Mo2Ta5 (I4/mmm), (101) surface plane, t_film = 9.6 Å by r²SCAN+SOC => work function 3.86 eV
ReUB4 (Cmmm), (010) surface plane, t_film = 13.9 Å by PBEsol => work function 3.19 eV
Mo4Nb, slab cut parallel to the (010) plane, ~9 Å slab cut parallel to the {110} planes of the cubic parent structure by SG4 => work function 4.48 eV
Sn3Ni (P63/m), (10-10) surface plane, t_film = 12.2 Å by optPBE-vdW => work function 4.34 eV
RhSr2 (Fm-3m), (111) surface plane, t_film = 8.3 Å by SCAN+rVV10 => work function 2.44 eV
Ta4Ru3Al (P4/mmm), (110) surface, 8.5 Å film by HSE06 => work function 4.50 eV
Cs2IrCl4Br2 (I4/mmm), (100) surface, 7.4 Å film by PBEsol => work function 5.94 eV
Al5CuCo2Ru2 (P4/mmm), (101) surface plane, t_film = 11.6 Å by HSE06 => work function 3.88 eV
AlZn5Ag4 (P4/mmm), (110) surface plane, t_film = 5.9 Å by PBEsol => work function 4.43 eV
PtB, slab cut parallel to the (11-20) plane, thickness of about 9 Å, with substitution of the outermost Pt by Ni by vdW-DF2 => work function 5.20 eV
Al2NiRhLa (P4/nmm), (100) surface plane, t_film = 8.5 Å by BEEF-vdW => work function 3.95 eV
CuBaO2 (P3121), (10-10) surface plane, t_film = 16.3 Å by r²SCAN+rVV10 => work function 3.86 eV
Sn4Ir (P4/nbm), (100) surface plane, t_film = 6.3 Å by TASK => work function 3.92 eV
Au2Nb (Cmcm), (001) surface plane, t_film = 12.0 Å by r²SCAN+SOC => work function 4.90 eV
Ru2Al3 (I4/mmm), (101) surface, 6.0 Å film by r2SCAN => work function 3.94 eV
GaAgSr2 (P4/mmm), (110) surface plane, t_film = 10.8 Å by PBEsol => work function 2.74 eV
FeSi2 (P4/mmm), (101) surface plane, t_film = 9.5 Å by r2SCAN => work function 4.59 eV [experiment: FeSi2 (Cmce): work function 4.7 eV (film, ultraviolet photoelectron spectroscopy)]
Au2RhNb2 (Immm), (010) surface plane, t_film = 8.0 Å by HISS+SOC => work function 4.59 eV
PtLaMg2 (Cmcm), (010) surface plane, t_film = 10.3 Å by rev-vdW-DF2 => work function 2.77 eV
Al2Ni2PtRu (P4mm), (110) surface plane, t_film = 7.9 Å by LDA => work function 4.92 eV
Sn2AuCu2Ag (Cmcm), (010) surface plane, t_film = 12.6 Å by r²SCAN+SOC (remark: doubtful) => work function 4.42 eV
PtGeSb (P21/c), (010) surface plane, t_film = 9.7 Å by HSE06 => work function 4.85 eV
TiSe2, S-on-Se substitution in a sheet, 1 out of 24 by BEEF-vdW => work function 5.58 eV
FeNaP (P4/nmm), (101) surface plane, t_film = 9.8 Å by HSE06 (remark: doubtful) => work function 3.86 eV